MoAg in Cmmm, +0.8% biaxial strain in the (001) plane
functional: PET-OMat-S (machine-learned potential)
cell volume per atom: 16.5 Å^3/atom

orthorhombic BaHfTi2O7 in Imma
functional: PBEsol
cell volume per atom: 12.1 Å^3/atom

orthorhombic Li3Mg3Ag2 in Amm2
functional: PET-OMat-S (machine-learned potential)
cell volume per atom: 18.6 Å^3/atom

cubic Cs2AgSbCl6
functional: PBE
cell volume per atom: 31.9 Å^3/atom
lab value: volume 30.32 Å³/atom (213 K, diffraction)

monoclinic SiGeN2O in Cc, -2% uniaxial strain along [100]
functional: PET-MAD-S 1.6+D3(BJ) (machine-learned potential)
cell volume per atom: 12.4 Å^3/atom

K2NiF4-type Sr2SnO4 in I4/mmm, -1.6% biaxial strain in the (110) plane
functional: rigid-ion Morse (force field)
cell volume per atom: 14.7 Å^3/atom

rhombohedral Cd2Zn3S3Se2 in R3m, -1.5% uniaxial strain along [0001]
functional: r2SCAN
cell volume per atom: 23.0 Å^3/atom

monoclinic Ga3AlO6 in Cm, +1.6% biaxial strain in the (001) plane
functional: GFN1-xTB (tight binding)
cell volume per atom: 11.4 Å^3/atom

tetragonal ZrNbCN in P4/mmm, -0.5% uniaxial strain along [001]
functional: CHGNet 0.3.0 (machine-learned potential)
cell volume per atom: 11.9 Å^3/atom

tetragonal Pb3GeSe4 in P4/mmm
functional: r2SCAN
cell volume per atom: 27.9 Å^3/atom

tetragonal In2PAs in P-4m2
functional: r2SCAN+D4
cell volume per atom: 26.8 Å^3/atom

trigonal In8Te2Se3S3 in P3m1
functional: LDA
cell volume per atom: 28.3 Å^3/atom

monoclinic SnMoSe4 in P2/m
functional: LDA
cell volume per atom: 22.6 Å^3/atom

Ta2NbMoC2 in P3m1
functional: PBEsol
cell volume per atom: 13.3 Å^3/atom

cubic Pb2ZrSnO6 in Fm-3m, at 2.5 GPa
functional: AM05
cell volume per atom: 13.6 Å^3/atom

HfZr2SiO8 in P-4m2
functional: PBE
cell volume per atom: 11.0 Å^3/atom

Na2TaNbO6 in P4/mmm
functional: PET-OMat-S (machine-learned potential)
cell volume per atom: 12.7 Å^3/atom

orthorhombic AuIn4 in Ccce
functional: LDA
cell volume per atom: 23.6 Å^3/atom

rhombohedral TaMoC2 in R-3m, +2.4% biaxial strain in the (10-10) plane
functional: PBEsol
cell volume per atom: 10.9 Å^3/atom

rhombohedral KScO2 in R-3m, +0.8% biaxial strain in the (0001) plane
functional: PBE
cell volume per atom: 14.3 Å^3/atom

BaSrTa2O6 in Amm2
functional: PBEsol
cell volume per atom: 13.3 Å^3/atom

rhombohedral CdMgSn2O6 in R3, +2.4% biaxial strain in the (11-20) plane
functional: PBE
cell volume per atom: 12.9 Å^3/atom

K3NaSe2O6 in P-3
functional: MS2
cell volume per atom: 17.3 Å^3/atom

monoclinic YAlO3 in Cm
functional: MACE-MPA-0 (machine-learned potential)
cell volume per atom: 12.7 Å^3/atom
lab value: YAlO3 (P63/mmc): volume 12.34 Å³/atom (diffraction)